Computed values

formula  symmetry  theory  result  measured
tetragonal Hg2GeSiAs4  #82  HSE  calculated lowest direct bandgap 0.08 eV; calculated Eg^SOC 0.00 eV  -
rhombohedral MgHfSe3  #148  HSE  calculated lowest direct bandgap 2.53 eV  -
monoclinic CsSi3P2  #12  r²SCAN+rVV10  calculated lowest direct bandgap 1.12 eV  -
orthorhombic antiperovskite Ba3GeO  -  HSE  calculated lowest direct bandgap 0.59 eV; calculated Eg^SOC 0.57 eV  optical gap 0.58 eV (at an unstated temperature, by diffuse reflectance, on a polycrystal), band gap 0.58 eV (orthorhombic inverse perovskite, ceramic, 300 K, diffuse reflectance)
orthorhombic Cs2Cu3InTe4  #72  HSE  calculated lowest direct bandgap 1.65 eV; calculated Eg^SOC 1.30 eV  -
orthorhombic YCdTiO4F  #62  HSE  calculated lowest direct bandgap 4.27 eV; crystal density 5.02 g cm⁻³  -
tetragonal CaSiAs2  #122  HSE  calculated lowest direct bandgap 2.08 eV; calculated Eg^SOC 1.52 eV  -
hexagonal LuY2In3O9  #185  HSE  calculated lowest direct bandgap 3.81 eV; crystal density 6.74 g cm⁻³; energy above the convex hull of competing phases 9 meV per atom  -
LaIrS  P213  r²SCAN  calculated lowest direct bandgap 0.29 eV  -
monoclinic PdAlGe2Ir2Te3  #14  HSE  calculated lowest direct bandgap 0.23 eV  -
orthorhombic Zn2Br2ClF  #36  HSE  calculated lowest direct bandgap 4.01 eV; calculated Eg^SOC 4.00 eV; crystal density 3.25 g cm⁻³; energy above the convex hull of competing phases 63 meV per atom  -
trigonal Ca9As2S6  #162  HSE  calculated lowest direct bandgap 1.54 eV; calculated Eg^SOC 1.07 eV  -
monoclinic Ca10VO4(PO4)5F2  #6  HSE  calculated lowest direct bandgap 5.65 eV  -
monoclinic GeTeO5  #14  HSE  calculated lowest direct bandgap 2.50 eV  -
orthorhombic ZnBeO2  #33  HSE  calculated lowest direct bandgap 4.79 eV  -
monoclinic Sc4N3H3  #12  HSE  calculated lowest direct bandgap 0.91 eV  -
Mg2CdTe3  Cmc21  HSE  calculated lowest direct bandgap 2.77 eV; calculated Eg^SOC 2.48 eV  -
orthorhombic beryllium aluminate  #74  HSE  calculated lowest direct bandgap 6.67 eV  BeAl2O4 (Pnma): band gap 9.0 eV (approximate value)
Cu2ZnSiTe4  I-4  HSE  calculated lowest direct bandgap 1.45 eV; calculated Eg^SOC 1.05 eV  Cu2ZnSiTe4 (tetragonal, I-42m): band gap 1.47 eV
tetragonal LiCuZnSiS4  #113  HSE  calculated lowest direct bandgap 1.22 eV; crystal density 3.09 g cm⁻³  -
Be5CN2  I-4m2  r²SCANh  calculated lowest direct bandgap 3.62 eV; crystal density 2.60 g cm⁻³; energy above the convex hull of competing phases 112 meV per atom  -
tetragonal K4Na14Ba9O18  #99  HSE  calculated lowest direct bandgap 3.06 eV  -
hexagonal ScAl3C3  #194  HSE  calculated lowest direct bandgap 2.30 eV  -
triclinic Na2Mo3S4  #2  HSE  calculated lowest direct bandgap 2.22 eV; calculated Eg^SOC 2.07 eV  -
rhombohedral SrSnS2  #166  HSE  calculated lowest direct bandgap 1.88 eV; calculated Eg^SOC 1.84 eV  -
trigonal KLiNb2O4  #164  HSE  calculated lowest direct bandgap 2.33 eV  -
Y2MgTe4  R-3m  HSE  calculated lowest direct bandgap 2.56 eV; calculated Eg^SOC 1.57 eV  -
monoclinic Mg2SnSiN4  #7  HSE  calculated lowest direct bandgap 3.85 eV; calculated Eg^SOC 3.66 eV  -
CaBePF  P4/nmm  HSE  calculated lowest direct bandgap 2.03 eV; crystal density 2.81 g cm⁻³; energy above the convex hull of competing phases 2 meV per atom  -
tetragonal vanadium pentoxide  #115  HSE  calculated lowest direct bandgap 2.29 eV  V2O5 (Pmmn): smallest direct gap 2.3 eV (powder, diffuse reflectance)
SrCa3O4  Cmmm  HSE  calculated lowest direct bandgap 5.09 eV; calculated Eg^SOC 5.04 eV  -
tetragonal NaPd2GaSe4  #122  HSE  calculated lowest direct bandgap 1.75 eV; crystal density 4.50 g cm⁻³  -